DFT results

## SrCaTi2O6 [I-42m], at 4 GPa
DFT (PBEsol) results
lattice constant a: 5.357 Å
lattice constant c: 7.759 Å
density: 4.765 g/cm³
mean distance to the nearest neighbour: 2.040 Å
shortest distance from O to its first shell of neighbours: 1.933 Å
longest distance from O to its first shell of neighbours: 1.940 Å

## KSnAs [P63mc, hexagonal]
DFT (PBEsol) results
lattice constant a: 4.103 Å
lattice constant c: 12.74 Å
density: 4.162 g/cm³
mean distance to the nearest neighbour: 2.903 Å
observed: a = 4.1, c = 12.824 Å (298 K, powder XRD)

## Pd2AuAg [C2/m, monoclinic], external pressure of 5 GPa
DFT (PBE) results
lattice constant a: 9.364 Å
lattice constant b: 2.822 Å
lattice constant c: 4.908 Å
density: 13.46 g/cm³
mean distance to the nearest neighbour: 2.819 Å
shortest distance from Pd to its first shell of neighbours: 2.818 Å

## alpha-quartz BeF2 [P3121], +0.75% biaxial strain in the (0001) plane
DFT (PBEsol) results
lattice constant a: 4.780 Å
lattice constant c: 5.191 Å
density: 2.280 g/cm³
mean distance to the nearest neighbour: 1.553 Å
shortest distance from Be to its first shell of neighbours: 1.553 Å
longest distance from Be to its first shell of neighbours: 1.556 Å
observed: unstrained BeF2 (amorphous): density 1.986 g/cm³ (298 K); unstrained BeF2 (quartz type, P3121): a = 4.75, c = 5.188 Å